DFT results

| crystal | space group | system | functional | remark | result | observed |
|---|---|---|---|---|---|---|
| tetragonal Ba2CaWO6 | No. 87 | - | GGA-PBEsol | - | theoretical max. energy gap near E_F 2.902 eV; theoretical energy separation between the highest filled and lowest empty states 2.902 eV | band gap 3.6 eV (powder, diffuse reflectance) |
| monoclinic Ge5Si7 | No. 8 | - | RPBE | - | theoretical max. energy gap near E_F 0.637 eV; theoretical energy separation between the highest filled and lowest empty states 0.637 eV | - |
| orthorhombic IrSbS | No. 31 | point defect Se_S, site fraction 1/8 | r²SCAN | - | theoretical max. energy gap near E_F 0.723 eV; theoretical energy separation between the highest filled and lowest empty states 0.723 eV | - |
| monoclinic ordered Zr0.25Ti0.75O2 | No. 6 | point defect V_O⁰ (site 5 of 8), periodic cell with 24 atoms | GGA-PBEsol | - | theoretical max. energy gap near E_F 2.318 eV; theoretical energy separation between the highest filled and lowest empty states 0.477 eV | - |
| monoclinic ScTaO4 | No. 15 | - | optB88-vdW | - | theoretical max. energy gap near E_F 3.744 eV; theoretical energy separation between the highest filled and lowest empty states 3.744 eV | - |
| Na2SO4-V | - | - | r²SCAN | - | theoretical max. energy gap near E_F 5.938 eV; theoretical energy separation between the highest filled and lowest empty states 5.938 eV | - |
| monoclinic Cd9TeSe8 | No. 8 | middle pair | HSE | - | theoretical max. energy gap near E_F 1.579 eV; theoretical energy separation between the highest filled and lowest empty states 1.579 eV | - |
| tetragonal Ga3As2P | No. 119 | point defect C_As, site fraction 1/10 | GGA-PBE | - | theoretical max. energy gap near E_F 0.726 eV; theoretical energy separation between the highest filled and lowest empty states 0.000 eV | - |
| rhombohedral InGaZnO4 | No. 160 | - | GGA-PBEsol | - | theoretical max. energy gap near E_F 1.149 eV; theoretical energy separation between the highest filled and lowest empty states 1.149 eV | InGaZnO4 (R-3m): band gap 3.27 eV (powder, optical gap) |
| monoclinic Ge7Si5 | No. 5 | point defect Ga_Si (next to 2 Ge and 2 Si), 10% Ga-doped | GGA-PBE | - | theoretical max. energy gap near E_F 0.462 eV; theoretical energy separation between the highest filled and lowest empty states 0.000 eV | - |
| orthorhombic ordered In0.5Al0.5N | No. 26 | - | HSE06@PBE | - | theoretical max. energy gap near E_F 2.313 eV; theoretical energy separation between the highest filled and lowest empty states 2.313 eV | In0.5Al0.5N (alloy, wurtzite, P63mc): optical gap 2.56 eV (film, sputtered on sapphire, degenerate n-type 10^20-10^21 cm-3, Burstein-Moss shifted) |
| rhombohedral ZnS | No. 160 | with -1% equibiaxial strain applied parallel to (111) | PBE+D3(BJ) | - | theoretical max. energy gap near E_F 2.258 eV; theoretical energy separation between the highest filled and lowest empty states 2.258 eV | unstrained ZnS (zincblende, F-43m): band gap 3.66 eV (300 K, direct) |
| HfZr3O8 | Pmm2 | - | HSE06@PBE | - | theoretical max. energy gap near E_F 6.151 eV; theoretical energy separation between the highest filled and lowest empty states 6.151 eV | - |
| hexagonal HfSiC2 | No. 186 | point defect Si_C⁰ (next to 1 Hf and 3 Si), (0001) biaxial strain ε = +0.8% (indexed on the ordered crystal's axes), 32 atoms per cell | HSE | - | theoretical max. energy gap near E_F 1.357 eV; theoretical energy separation between the highest filled and lowest empty states 1.357 eV | - |
| MgAl2S4 | Pnma | Hg substituting for Al (4-fold site), 1 in 8 | PBEsol+D3(BJ) | - | theoretical max. energy gap near E_F 2.428 eV; theoretical energy separation between the highest filled and lowest empty states 0.000 eV | undoped MgAl2S4 (Pnma): band gap 4.33 eV (single crystal, 13 K, optical absorption) |
| orthorhombic BeZn2S2Te | No. 44 | point defect V_Te⁰, periodic cell with 30 atoms | HSE06@PBE | - | theoretical max. energy gap near E_F 2.561 eV; theoretical energy separation between the highest filled and lowest empty states 2.561 eV | - |
| ZrC | P63mc | Sn substituting for Zr (site 1 of 3), 1 in 18 | rVV10 | - | theoretical max. energy gap near E_F 0.692 eV; theoretical energy separation between the highest filled and lowest empty states 0.692 eV | - |
| BAs | - | point defect As_B⁰ in a sheet, periodic cell with 32 atoms | RPBE+D3 | - | theoretical max. energy gap near E_F 1.176 eV; theoretical energy separation between the highest filled and lowest empty states 1.176 eV | - |
| rhombohedral ordered MgTe0.25Se0.75 | No. 160 | point defect As_Se (site 1 of 3), ε_biaxial = -3%, strain plane (0001) in the ordered-cell basis, doping level 1/12 | PBE+D3(BJ) | doubtful: the moment doesn't fit the electron count, so bands are partly filled on this k-mesh | theoretical max. energy gap near E_F 1.529 eV; theoretical energy separation between the highest filled and lowest empty states 0.000 eV | - |
| CuAu-ordered Ga2PAs | P-4m2 | neutral As-on-Ga antisite, 32-atom cell | GGA-PBEsol | - | theoretical max. energy gap near E_F 0.212 eV; theoretical energy separation between the highest filled and lowest empty states 0.212 eV | undoped Ga2PAs (alloy, F-43m): band gap 2.0 eV (300 K) |
| ZrNCl | R-3m | Br substituting for Cl, 1 in 8 | r2SCAN+D3(BJ) | - | theoretical max. energy gap near E_F 2.019 eV; theoretical energy separation between the highest filled and lowest empty states 2.019 eV | undoped ZrNCl (R-3m): band gap 3.0 eV |
| trigonal HgZn5S3Se3 | No. 156 | - | HSE | - | theoretical max. energy gap near E_F 1.932 eV; theoretical energy separation between the highest filled and lowest empty states 1.932 eV | - |
| beta-NaS | - | - | HSE | - | theoretical max. energy gap near E_F 2.347 eV; theoretical energy separation between the highest filled and lowest empty states 2.347 eV | - |
| monoclinic ordered Hf0.5Ti0.5O2 | No. 4 | - | PW91 | - | theoretical max. energy gap near E_F 2.713 eV; theoretical energy separation between the highest filled and lowest empty states 2.713 eV | Hf0.5Ti0.5O2 (orthorhombic, Pbcn): optical gap 3.42 eV (film, as deposited, indirect allowed transition, XPS Hf:Ti 0.48:0.52, optical absorption) |
| tetragonal Ba2SrTi3O9 | No. 99 | point defect V_Ba⁰ (site 2 of 2), periodic cell with 30 atoms | AM05 | doubtful: the moment doesn't fit the electron count, so bands are partly filled on this k-mesh | theoretical max. energy gap near E_F 1.731 eV; theoretical energy separation between the highest filled and lowest empty states 0.000 eV | - |
| orthorhombic ordered WS0.5Se1.5 | No. 31 | - | HSE | doubtful: the step to a band edge, which was taken from another method's bands, may not hold here | theoretical max. energy gap near E_F 1.431 eV; theoretical energy separation between the highest filled and lowest empty states 1.431 eV | - |
| tetragonal Ga2AlN3 | No. 119 | point defect Si_Al, site fraction 1/5 | GGA-PBEsol | - | theoretical max. energy gap near E_F 2.362 eV; theoretical energy separation between the highest filled and lowest empty states 0.000 eV | Ga2AlN3 (alloy, P63mc): band gap 4.09 eV (film, photoluminescence peak) |
| SnSi4C5 | I-4 | neutral Sn-on-C antisite (next to 4 Si), 40-atom cell | PBE0@PBE | - | theoretical max. energy gap near E_F 2.120 eV; theoretical energy separation between the highest filled and lowest empty states 2.120 eV | - |
| monoclinic ordered Si0.5Ge2.5N4 | No. 9 | point defect Si_Ge⁰ (site 1 of 5), periodic cell with 28 atoms | PBE0@PBE | - | theoretical max. energy gap near E_F 4.975 eV; theoretical energy separation between the highest filled and lowest empty states 4.975 eV | - |
| tetragonal Ba3TiO5 | No. 140 | point defect V_Ba⁰ (10-fold site), periodic cell with 36 atoms | PBE0 | - | theoretical max. energy gap near E_F 4.245 eV; theoretical energy separation between the highest filled and lowest empty states 0.000 eV; total magnetization of the cell 2 μ_B; largest local magnetic moment (spin contribution) 0.419 μ_B | - |
| tetragonal ordered InP0.5As0.5 | No. 115 | point defect V_As⁰, periodic cell with 32 atoms | HSE | doubtful: the step to a band edge, which was taken from another method's bands, may not hold here | theoretical max. energy gap near E_F 0.305 eV; theoretical energy separation between the highest filled and lowest empty states 0.000 eV | - |
| tetragonal Bi2O2Se | No. 139 | - | HSE06@PBE | - | theoretical max. energy gap near E_F 1.216 eV; theoretical energy separation between the highest filled and lowest empty states 1.216 eV | - |